Volume: calculated and measured

KBiF6 (Ia-3). Calculations give 17.17 Å³/atom with r2SCAN and 16.43 Å³/atom with r²SCAN+rVV10. Experiment gives 17.27 Å³/atom (diffraction).

C8H12N2S2Zn2 (Cmc21). Calculations give 9.45 Å³/atom with r²SCAN+rVV10. Measurements give 9.79 Å³/atom (293 K, diffraction).

C7H10Al3FNO12P3 (P-1). Calculations give 10.41 Å³/atom with r²SCAN+rVV10. In the lab it is 10.44 Å³/atom (150 K, diffraction).

Hg2GeO4 (Fddd). Calculations give 15.75 Å³/atom with HSE06, 14.72 Å³/atom with PBEsol, 15.03 Å³/atom with PBE+D3(BJ), 16.38 Å³/atom with PBE, 14.83 Å³/atom with r2SCAN, 13.79 Å³/atom with LDA, 15.92 Å³/atom with PET-OMat-S (machine-learned potential) and 14.83 Å³/atom with r²SCAN+U. Measurements give 14.35 Å³/atom (diffraction).

HoAuIn (P-62m). Calculations give 21.82 Å³/atom with PBEsol and 22.37 Å³/atom with r2SCAN. Measurements give 22.02 Å³/atom (diffraction).

A15 Nb3Ge (Pm-3n). Calculations give 17.02 Å³/atom with r2SCAN, 16.07 Å³/atom with HSE06+D3, 17.18 Å³/atom with PBE, 16.87 Å³/atom with HSE06, 16.77 Å³/atom with MS2, 16.2 Å³/atom with LDA, 16.61 Å³/atom with PBEsol and 16.84 Å³/atom with PBE0. In the lab it is 17.25 Å³/atom (diffraction).

C8H4N2 (P21/c). Calculations give 10.83 Å³/atom with r²SCAN+rVV10, 10.95 Å³/atom with r²SCAN+D3(BJ), 10.94 Å³/atom with rVV10, 11.41 Å³/atom with HSE06+D3 and 10.93 Å³/atom with PET-OMat-S+D3(BJ) (machine-learned potential). Experiment gives 11.77 Å³/atom (293 K, diffraction).

blue vitriol (CuSO4·5H2O). Calculations give 8.45 Å³/atom with HSE06+D3, 8.86 Å³/atom with HSE06, 9.23 Å³/atom with PBE, 8.59 Å³/atom with optB88-vdW, 8.57 Å³/atom with PBEsol, 7.91 Å³/atom with LDA, 8.85 Å³/atom with PBE0 and 8.49 Å³/atom with r2SCAN. Measurements give 8.72 Å³/atom (diffraction), 8.55 Å³/atom (295 K, diffraction) and 8.54 Å³/atom (100 K, diffraction).